Computed values

In experiments on GeTe0.5Se0.5 (alloy, R3m), the thermal conductivity is 1 W/(m K) (300 K, less the electrons' part). Within r2SCAN+rVV10, ordered GeTe0.5Se0.5 in R3m (temperature: 300) is found to have a c-axis κ_lat at 300 K from first-principles Boltzmann transport (r²SCAN) of 1.37 W/(m K).

Within PBEsol, Pd8SiS in P-4 is found to have a compression modulus of 185 GPa.

Within r2SCAN+rVV10, the ordered CdSe1.5S0.5(001) surface in Pm is found to have a surface formation energy of 0.4 J m⁻².

In experiments on MgTi2O5 (Cmcm), the density is 3.66 g/cm³. Within r2SCAN, karrooite (MgTi2O5) in Cmcm is found to have a density of 3.66 g/cc and a cohesion energy of 6.44 eV per atom.

Within r2SCAN, the tricalcium orthophosphate(11-20) surface in R-3m is found to have a surface formation energy of 0.9 J m⁻².

Within r2SCAN with the gap of HSE06, with independent particles, Pd5Au2O8 in C2/m is found to have an extinction coefficient κ of the film at a wavelength of 193 nm of 1.35 and an index of refraction of the film at 193 nm of 2.36.

Within isotropic Eliashberg theory in PBEsol, HfNb6Mo5 in P3m1 is found to have a Tc (isotropic Migdal–Eliashberg) of 1.3 K.

Within r2SCAN, TaW3 in Imma is found to have a formation energy per atom of -0.1 eV per atom.

Cu4Pt3O8 in R-3m was studied in r2SCAN+U, where its theoretical minimum vertical gap between the valence and conduction bands equals 0.57 eV.

Within HSEsol, Si7P8 in C2/m is found to have a theoretical E_gap of 0.5 eV.

Within r2SCAN, the Ti4NbC3N2(110) surface in I4/mmm is found to have a work function of 3.4 eV.

Mg4RhCu in I422 was studied in r2SCAN, where its volume per atom equals 18 Å³ per atom.